{"formula": "hexagonal WMnN2", "sg": "P63/mmc, hexagonal", "xc": "r²SCAN", "remark": "doubtful", "lowest q = 0 optical phonon frequency ν_opt (minus sign if imaginary) [1/cm]": 50.36}
{"formula": "orthorhombic AuLaCaSSe2", "sg": "Cmcm, orthorhombic", "xc": "PBEsol", "cell volume per atom [Å³ per atom]": 23.9}
{"formula": "rhombohedral Sn2BiKO6", "sg": "R3, rhombohedral", "case": "at the lattice parameters of KBiTi2O6", "xc": "HSE06", "average nearest-neighbor distance ⟨dNN⟩ [Å]": 2.075, "first-shell ⟨d⟩ at the Sn site [Å]": 2.003}
{"formula": "tetragonal Ni2Mo2W", "sg": "I4mm, tetragonal", "xc": "r²SCAN+rVV10", "D(E) averaged from about 0.2 eV below to about 0.2 eV above EF [states/eV per atom]": 0.325}
{"formula": "pyrochlore V2Lu2O7", "case": "under 4 GPa", "xc": "PBEsol", "spin polarization near EF [%]": 97.57, "maximum local spin moment [μB]": 0.996, "measured": "V2Lu2O7 (Fd-3m) at ambient pressure: ordered moment 0.97 μB (powder, for V, 5 K, SQUID saturation moment per V)"}
{"formula": "FeBi3O7", "sg": "C2221", "xc": "HSE06", "remark": "not the ground state", "computed band gap [eV]": 0.00}
{"formula": "rhombohedral TmCsO2", "sg": "R-3m, rhombohedral", "case": "at the lattice parameters of RbTmO2", "xc": "PBEsol", "c12 [GPa]": 86.11, "c13 [GPa]": 74.17, "c33 [GPa]": 206.3, "c44 [GPa]": 42.04, "maximum local spin moment [μB]": 1.796, "Hill-averaged Poisson ratio": 0.310}
{"formula": "monoclinic Pt2PdSbTe", "sg": "P21/m, monoclinic", "case": "at the lattice parameters of PdPt2AsTe", "xc": "HSE06", "computed band gap [eV]": 0.00}
{"formula": "tetragonal CdAu3", "sg": "I4/mmm, tetragonal", "case": "uniaxially strained by -2% along [110]", "xc": "PBEsol", "D(E) averaged from about 0.2 eV below to about 0.2 eV above EF [states/eV per atom]": 0.292, "mean Fermi velocity ⟨vF⟩ [10⁵ m/s]": 12.66, "E_strained − E_unstrained [meV per atom]": 2.269, "stress along the uniaxial loading direction (positive for tension) [GPa]": -1.712}
{"formula": "Sc2GeSe", "sg": "P3m1", "case": "on the lattice of Sc2GeTe", "xc": "r²SCAN", "average nearest-neighbor distance ⟨dNN⟩ [Å]": 2.801, "average nearest-neighbor distance at the 6-coordinate Se site [Å]": 2.933}
{"formula": "rhombohedral Al3InAsSb3", "sg": "R3m, rhombohedral", "xc": "HSE06", "computed minimum direct energy gap [eV]": 1.032}
{"formula": "hexagonal Ni5Pr", "sg": "P6/mmm, hexagonal", "case": "(0001) in-plane biaxial strain of +2.4%, no out-of-plane cell relaxation", "xc": "CHGNet 0.3.0 (machine-learned potential)", "E_strained − E_unstrained [meV per atom]": 13.91, "mean biaxial stress (tension positive) [GPa]": 5.929}
{"formula": "C32H30O8S2", "sg": "P-1", "case": "at 1 GPa", "xc": "HSE06+D3(BJ)", "remark": "doubtful: the cell isn't fully relaxed", "electron band mass [m0]": 3.79}
{"formula": "monoclinic Cr3Fe2O12", "sg": "P21/c, monoclinic", "xc": "r²SCAN", "remark": "not the ground state", "net magnetization [Bohr magnetons per atom]": 0.59}
{"formula": "tetragonal Ru8W", "sg": "I4/mmm, tetragonal", "xc": "HSE12s", "computed band gap [eV]": 0.00}
{"formula": "cubic PdTe2", "sg": "Pa-3, cubic", "xc": "LDA", "B0 [GPa]": 98, "measured": "PdTe2 (trigonal layered CdI2-type, P-3m1): bulk modulus 59 GPa (powder, 300 K, high-pressure XRD)"}